{"compound": "O2SbTi3", "space_group": "P-3m1, no. 164", "system": "6 GPa", "method": "optB88-vdW", "near-Fermi-level density of states (DOS, window half-width ≈ 0.2 eV) [states/eV per atom]": 0.822}
{"compound": "BaRb2Se4Si", "space_group": "I-42m, no. 121", "method": "PBEsol", "calculated minimum direct energy gap [eV]": 2.325}
{"compound": "PdSn3", "space_group": "Cmce, no. 64", "system": "ε_biax = +0.5% in the (001) plane", "method": "r2SCAN", "mean atomic volume [Å^3/atom]": 23.2, "expt.": "unstrained PdSn3 (Cmce): volume = 22.45 Å³/atom (diffraction)"}
{"compound": "ordered Ga0.4In0.6N", "space_group": "C2/m, no. 12", "method": "HSE06", "mean atomic volume [Å^3/atom]": 11.3}
{"compound": "Zr3InN", "space_group": "Pm-3m", "system": "-2% uniaxial strain along [001]", "method": "PBEsol", "remark": "doubtful", "strain energy [meV per atom]": 0.057}
{"compound": "FePd3", "space_group": "Pmmn, no. 59", "system": "all spins aligned parallel", "method": "SOGGA", "mean atomic volume [Å^3/atom]": 13.8}
{"compound": "Au4CaHg2", "space_group": "I4/mmm, no. 139", "method": "HLE17", "near-Fermi-level density of states (DOS, window half-width ≈ 0.2 eV) [states/eV per atom]": 0.265}
{"compound": "BaI6SrTl2", "space_group": "R3, no. 146", "system": "under uniaxial strain of +3% in the [0001] direction", "method": "r2SCAN", "E_onset (α = 10 μm⁻¹) [eV]": 4.161, "R(589 nm) [%]": 12.04, "real refractive index (589 nm)": 2.062, "Im(ñ) at 589 nm": 0.000, "real refractive index (193 nm)": 1.500, "Im(ñ) at 193 nm": 1.371}
{"compound": "InN", "space_group": "R3m", "method": "MACE-MPA-0 (machine-learned potential)", "mean atomic volume [Å^3/atom]": 16.2, "expt.": "InN (P63mc): volume = 15.39 Å³/atom (diffraction)"}
{"compound": "AlCo6", "space_group": "R-3, no. 148", "system": "1.5 GPa", "method": "r2SCAN", "net magnetization [Bohr magnetons per atom]": 1.56}
{"compound": "Fe3Ir5", "space_group": "P2/m, no. 10", "method": "r2SCAN", "mean atomic volume [Å^3/atom]": 13.5}
{"compound": "Ni2FeGaN", "space_group": "P4/mmm", "method": "HSE06", "remark": "without LO-TO splitting", "highest-frequency Γ mode without LO–TO splitting [cm⁻¹]": 646}
{"compound": "AsLa2Se", "space_group": "P4/mmm, no. 123", "method": "r2SCAN", "near-Fermi-level density of states (DOS, window half-width ≈ 0.4 eV) [states/eV per atom]": 0.405, "energy difference ΔE with respect to the Pmmn ordered configuration [meV per atom]": 3.136}
{"compound": "AlCo6Sn5", "space_group": "Cmmm, no. 65", "system": "FM", "method": "HSE06", "remark": "doubtful: it relaxed to a cell whose proportions differ from the given one's by over 8%", "net magnetization [Bohr magnetons per atom]": 0.49}
{"compound": "C5H5Cl3Ti", "space_group": "P21/m", "method": "r2SCAN+D3(BJ)", "harmonic average of the effective mass of holes over crystal directions [m_e]": 3.804}
{"compound": "Cd2K2PbTe4", "space_group": "C2/m, no. 12", "method": "PBEsol", "electron effective mass [m_e]": 0.26}
{"compound": "Ag2Cu2O3", "space_group": "I41/amd", "system": "at 9 GPa", "method": "SevenNet-l3i5 (machine-learned potential)", "mean atomic volume [Å^3/atom]": 12.8, "expt.": "Ag2Cu2O3 (I41/amd) at ambient pressure: volume = 13.22 Å³/atom (diffraction)"}
{"compound": "CrFeV2", "space_group": "Fm-3m, no. 225", "system": "keeping the V2MoFe lattice", "method": "r2SCAN", "remark": "doubtful", "K0 [GPa]": 109}
{"compound": "Bi2Sc2SeTe", "space_group": "P4mm, no. 99", "method": "PBEsol", "remark": "without LO-TO splitting", "highest-frequency Γ mode without LO–TO splitting [cm⁻¹]": 231}
{"compound": "AgBrSrTe", "space_group": "P4/nmm, no. 129", "method": "PBEsol+D3(BJ)", "mean atomic volume [Å^3/atom]": 25.6}
{"compound": "Ag4Au5Zn", "space_group": "P2/m", "system": "+0.5% uniaxial strain along [100]", "method": "HSE03+SOC", "calculated energy gap [eV]": 0.00}
{"compound": "Ga3SbSe4Te2", "space_group": "Cm, no. 8", "system": "under uniaxial strain of +0.8% in the [100] direction", "method": "GW (G₀W₀@PBEsol)", "calculated energy gap [eV]": 1.34}
{"compound": "Ba3O9Ti2Zr", "space_group": "Pmm2, no. 25", "system": "1.5 GPa", "method": "r2SCAN", "mean atomic volume [Å^3/atom]": 13.5}
{"compound": "Sc4Sb2GeP", "space_group": "P-3m1", "method": "r2SCAN", "calculated density [g/cm³]": 4.845, "average nearest-neighbor distance [Å]": 2.775, "unit-cell parameter a [Å]": 3.912, "lattice constant c [Å]": 13.63, "average Ge-site bond length (6 nearest neighbors) [Å]": 2.751}
{"compound": "PbSn3", "space_group": "I-42d, no. 122", "method": "PBEsol", "mean atomic volume [Å^3/atom]": 28.1}
{"compound": "CdFe6Ta", "space_group": "P4/mmm, no. 123", "system": "keeping the TaFe6Ga lattice", "method": "WC", "net magnetization [Bohr magnetons per atom]": 1.46}
{"compound": "HfNbSe4", "space_group": "P-3m1", "method": "HISS", "calculated energy gap [eV]": 0.00}
{"compound": "In3ScZr2", "space_group": "Cmmm, no. 65", "method": "MACE-MPA-0 (machine-learned potential)", "softest optical mode frequency at q = 0 (negative if unstable) [cm⁻¹]": 90.77}
{"compound": "Cs2PtI6", "space_group": "Fm-3m", "system": "+1.5% biaxial strain in the (111) plane", "method": "r2SCAN", "remark": "doubtful", "harmonic average of the effective mass of holes over crystal directions [m_e]": 1.015}
{"compound": "InLi3Ni4Sc8", "space_group": "I4/mmm, no. 139", "method": "PET-OMat-S (machine-learned potential)", "VRH shear modulus G [GPa]": 18.94, "Hill-averaged Young's modulus [GPa]": 48.63, "elastic stiffness c11 [GPa]": 114.0, "elastic stiffness c12 [GPa]": 43.62, "elastic stiffness c13 [GPa]": 42.51, "elastic stiffness c33 [GPa]": 27.89}
{"compound": "CdGeSe", "space_group": "P3m1", "method": "mBEEF", "near-Fermi-level density of states (DOS, window half-width ≈ 0.2 eV) [states/eV per atom]": 0.308, "average electron speed at the Fermi level [10⁵ m/s]": 6.785}
{"compound": "Br6In2KSc", "space_group": "R3, no. 146", "system": "6 GPa", "method": "HSE06", "calculated energy gap [eV]": 2.97}